formula & symmetry & system & measured & method & remark & result \\
\hline
BaIrO2 & Cmcm & (110) surface & - & DFT (r2SCAN) & - & adsorption energy of H2O by r2SCAN -0.98 eV; adsorption energy of NH3 by r2SCAN -0.67 eV; adsorption energy of H2O less that of NH3 by r2SCAN -0.311 eV \\
tetragonal Zn$_2$GeTe$_4$ & I$\bar{4}$, tetragonal & - & - & HSE06+D3 & - & formation energy -0.30 eV/atom \\
hexagonal BaSn$_3$O$_4$(10$\bar{1}$0) & P$\bar{6}$2c, hexagonal & - & - & band alignment in G0W0 (on r2SCAN's bands) & - & ionisation energy by G0W0 at the most stable face 5.76 eV; electron affinity by G0W0 at the most stable face 2.70 eV \\
ZnScGaO4 & R3m & - & - & r2SCAN+rVV10 & - & formation energy -2.63 eV/atom \\
monoclinic Y$_2$Zr$_3$Si$_4$(11$\bar{3}$) & P2$_1$/c, monoclinic & - & - & r2SCAN+rVV10 & - & work function 3.56 eV \\
La3ThN4 & Pm-3m & - & - & DFT (r2SCAN) & - & density 8.05 g/cm³; energy above competing phases 42 meV/atom; cohesive energy 6.20 eV/atom; states at Fermi level 0.19 per eV per atom \\
cubic Mg$_8$Rh$_4$B & Fd$\bar{3}$m, cubic & - & - & DFT (r2SCAN) & - & formation energy -0.44 eV/atom \\
cubic TaNb$_6$Ga & Pm$\bar{3}$, cubic & - & - & DFT (r2SCAN) & - & formation energy -0.15 eV/atom \\
triclinic La$_7$Nb$_{24}$VO$_{72}$ & P1, triclinic & - & - & DFT (r2SCAN) & - & density 5.03 g/cm³; energy above competing phases 34 meV/atom; cohesive energy 6.83 eV/atom \\
Zn2GeSe4 & I-4 & - & - & G₀W₀@r2SCAN (with r2SCAN's spin-orbit coupling added) & - & calculated least direct gap by G0W0 with spin-orbit coupling 2.24 eV; calculated excess of the least direct gap over the band gap by G0W0 with spin-orbit coupling 0.00 eV \\
orthorhombic Ti$_2$CuN & Cmcm, orthorhombic & point defect Va$_\text{N}^{0}$ & - & r2SCAN with the RPA's correction & - & energy of a vacancy of N with the RPA's correction 4.05 eV \\
NaBa17Ca9O27 & Cm & - & - & PBE0 & - & formation energy -2.57 eV/atom \\
Cd2Sn2Sb3P & C2 & - & - & r2SCAN+rVV10 & - & bulk modulus 49 GPa \\
orthorhombic SrCaPb & Pnma, orthorhombic & - & volume = 35.84 Å³/atom (diffraction) & HSE06+D3 & - & volume 33.5 Å³/atom \\
tetragonal Zn$_2$TeSe & I$\bar{4}$2d, tetragonal & - & - & DFT (r2SCAN) & - & shear modulus 28 GPa; Young's modulus 71 GPa \\
hexagonal InZr$_4$N$_3$ & P6$_3$/mmc, hexagonal & - & - & DFT (r2SCAN) & −2.96 eV on another face & adsorption energy of F by r2SCAN -2.522 eV \\
orthorhombic Cu$_8$Cd$_3$Sn$_4$MoTe$_8$Se$_8$ & Imm2, orthorhombic & - & - & r2SCANh & - & density 5.90 g/cm³; energy above competing phases 96 meV/atom \\
trigonal Zr$_2$(CN$_2$)N$_2$ & P$\bar{3}$m1, trigonal & - & - & r2SCAN+rVV10 & - & formation energy -1.33 eV/atom \\
monoclinic La$_3$Nb$_8$O$_{24}$ & C2/m, monoclinic & - & - & r2SCAN, harmonic & - & lowest optical phonon at Γ (negative if imaginary) by r2SCAN 57 cm⁻¹; highest phonon at Γ without the LO shift by r2SCAN 890 cm⁻¹; lowest phonon among the waves that double the cell (negative if imaginary) by r2SCAN -53 cm⁻¹; most imaginary phonon (negative, or 0 if there is none) by r2SCAN -53 cm⁻¹; top of the phonon spectrum by r2SCAN 912 cm⁻¹ \\
1T'-tantalum ditelluride & - & - & - & vdW-DF3-opt2 & - & formation energy -0.35 eV/atom \\
orthorhombic Ti$_3$SiC & Cmcm, orthorhombic & - & - & DFT (r2SCAN) & - & elongation of the equilibrium shape 1.07; flatness of the equilibrium shape 1.14; share of the equilibrium shape on its main form of face 42.9 %; mean surface energy of the equilibrium shape 2.27 J/m²; formation energy of a 5 nm particle -0.618 eV per atom; sphericity of the equilibrium shape 0.92 \\
orthorhombic Y$_3$CBi & Cmmm, orthorhombic & - & - & DFT (r2SCAN) & - & volume 24.3 Å³/atom \\
face-centered cubic gold(211) & - & - & Au (Fm-3m): mean surface energy = 1.41 J/m² (near melting point) & DFT (r2SCAN) & - & surface energy 0.99 J/m2 \\
tetragonal Fe$_4$Pt(310) & I4/m, tetragonal & - & - & DFT (r2SCAN) & - & adsorption energy of whole N2 in r2SCAN -0.91 eV \\